DFT results

When Al₄Sb₃As (P4̄3m) is calculated with PBE, the formation energy per atom is -0.2 eV atom⁻¹. We ran LAK on Si7CGe6 (Cm) (remark: doubtful: it includes the strain energy of another functional's geometry) and found that its formation energy per atom is 0.2 eV atom⁻¹. We ran r²SCAN+rVV10 on a sheet of Sn2PtS3Se3 (Cm) (1 layer) and found that its formation energy per atom is -0.4 eV atom⁻¹. We ran r2SCAN on Cd4HgTeSe4 (Cm) and found that its formation energy per atom is -0.6 eV atom⁻¹. When Cu2ZnSnSTe3 (P1) is calculated with rev-vdW-DF2, the formation energy per atom is -0.3 eV atom⁻¹. When A15 AlNb₃ (Pm3̄n) is calculated with SCAN, the formation energy per atom is -0.2 eV atom⁻¹. When it is measured, the formation enthalpy is -77 kJ/mol (powder, 298 K, Knudsen effusion vapour pressure). When Ni₂Pd₄Si₃ (Amm2) is calculated with PBE (remark: doubtful: it includes the strain energy of another functional's geometry), the formation energy per atom is -0.6 eV atom⁻¹. We ran r²SCAN+rVV10 on GeSi₂N₄ (R3m) (remark: doubtful: it includes the strain energy of another functional's geometry) and found that its formation energy per atom is -0.8 eV atom⁻¹. When MoWSe₄ (Pmmn) is calculated with PET-MAD-S 1.6+D3(BJ) (machine-learned potential), the formation energy per atom is -0.7 eV atom⁻¹. When PbSi5Ge3C3 (Cm) is calculated with PBEsol, the formation energy per atom is 0.4 eV atom⁻¹. When Cu₂NiPt (C2/m) is calculated with PBEsol, the formation energy per atom is -0.1 eV atom⁻¹. We ran PET-OMat-S (machine-learned potential) on Rb2Sn2Cl5Br (Cmmm) and found that its formation energy per atom is -1.5 eV atom⁻¹. When Nb₄Li₃NaO₁₂ (R3) is calculated with PBEsol, the formation energy per atom is -2.6 eV atom⁻¹. When In4AsPSb2 (Pm) is calculated with MS2 (remark: doubtful: it includes the strain energy of another functional's geometry), the formation energy per atom is -0.1 eV atom⁻¹. When LiAlSiGeO6 (C2) is calculated with SevenNet-0 (machine-learned potential), the formation energy per atom is -2.5 eV atom⁻¹. When AlGaInScS₆ (R3) is calculated with MACE-MPA-0 (machine-learned potential), the formation energy per atom is -0.9 eV atom⁻¹. When Cd₂Zn₂SSeTe₂ (Pm) is calculated with r2SCAN (remark: doubtful: it includes the strain energy of another functional's geometry), the formation energy per atom is -0.6 eV atom⁻¹. We ran PET-OMAD-S+D3(BJ) (machine-learned potential) on Zn₃Hg₃TeS₂Se₃ (P31m) and found that its formation energy per atom is -0.4 eV atom⁻¹. We ran PBEsol on SnCdCu₂Te₂S₂ (Fmm2) and found that its formation energy per atom is -0.3 eV atom⁻¹. When YB₁₂ (Fm3̄m) is calculated with PET-OMat-S (machine-learned potential), the formation energy per atom is -0.2 eV atom⁻¹. We ran MACE-MPA-0 (machine-learned potential) on V₃B₄ (Immm) and found that its formation energy per atom is -0.8 eV atom⁻¹. In experiments on it, the formation enthalpy is -486.6 kJ/mol (298 K). We ran PBE+D3 on AlGa₃PSb₃ (Cm) (remark: doubtful: it includes the strain energy of another functional's geometry) and found that its formation energy per atom is -0.2 eV atom⁻¹. We ran vdW-DF2 on V₄MoSi₃ (I4/mcm) and found that its formation energy per atom is -0.3 eV atom⁻¹. When rutile SnO₂ (P4₂/mnm) is calculated with RPBE+D3, the formation energy per atom is -1.6 eV atom⁻¹. In the lab, it shows a formation enthalpy of -138.8 kcal/mol, or -2.006 eV/atom (rutile). When ZnHgCdS₃ (P3m1) is calculated with PET-OMat-S (machine-learned potential), the formation energy per atom is -0.5 eV atom⁻¹. When GaInSe₂ (P6₃mc) is calculated with PBE+D3(BJ), the formation energy per atom is -0.5 eV atom⁻¹. When Al₂Hf₅C₃ (R3̄m) is calculated with SevenNet-l3i5 (machine-learned potential), the formation energy per atom is -0.8 eV atom⁻¹. We ran MACE-MPA-0 (machine-learned potential) on Cu₃Pt₂Co₃ (P4̄m2) and found that its formation energy per atom is 0.0 eV atom⁻¹. We ran r2SCAN on GaTlTe₂ (I4/mcm) and found that its formation energy per atom is -0.5 eV atom⁻¹. When Li4Cl3Br (R-3m) is calculated with PBEsol, the formation energy per atom is -1.9 eV atom⁻¹. We ran PET-OMat-S (machine-learned potential) on HgCdSe₂ (P3m1) and found that its formation energy per atom is -0.4 eV atom⁻¹. We ran PET-MAD-S 1.6 (machine-learned potential) on CuPt-type GaInP₂ and found that its formation energy per atom is -0.4 eV atom⁻¹.